Computed values

| crystal | space group | system | theory | remark | magnetic moment per atom [Bohr magnetons per atom] | expt. |
|---|---|---|---|---|---|---|
| Fr2MoOI5 | I4mm, No. 107 | -4.5% [110] uniaxial strain, lateral dimensions fixed | r²SCANh | not the ground state | 0.1 | - |
| MnO | F-43m | - | HSE06 | - | 2.5 | - |
| Cd2MnS3 | P63mc, No. 186 | - | PBEsol+U+SOC | not the ground state | 0.8 | - |
| Ti2FeIr2PdAl2 | P-4m2, No. 115 | +2% equibiaxial strain in (001), other strain components zero | HSE12s | - | 0.3 | - |
| CdHg2Mn2O5 | R3m, No. 160 | - | HSE06 | - | 1.0 | - |
| FePd | I41/amd | +0.5% biaxial strain in the (001) plane | OFR2 | - | 1.7 | unstrained FePd (alloy, Fm-3m): saturation moment per atom 1.685 μB (magnetic induction) |
| Fe4Pd6ZnAg | I4/mmm | - | LDA | - | 1.1 | - |
| MnCo2Sn | Fm-3m | +3% uniaxial strain along [110], other dimensions held | HSE06 | - | 1.9 | unstrained MnCo2Sn (Fm-3m): saturation moment per atom 1.27 μB |
| Co3Ga | Fm-3m | - | r2SCAN | doubtful | 1.3 | - |
| MnO2 | Pnnm, No. 58 | pressure: 4.5 GPa | TASK | - | 1.0 | - |
| Ca4Pt2FeNiN2 | I4/mmm, No. 139 | - | MS-PBEl | - | 0.2 | - |
| NiAgCu3 | R3m, No. 160 | - | LDA | - | 0.0 | - |
| RhCu | Pm-3m, No. 221 | - | MS-PBEl | - | 0.5 | - |
| Co3NiGa4Ge4 | I-42m, No. 121 | - | r2SCAN | not the ground state | 0.2 | - |
| MnCo2AgN | P4/mmm, No. 123 | - | HSE06 | - | 1.5 | - |
| NiO | R-3m, No. 166 | -2.25% [11-20] uniaxial strain, lateral dimensions fixed | WC+U | - | 0.0 | - |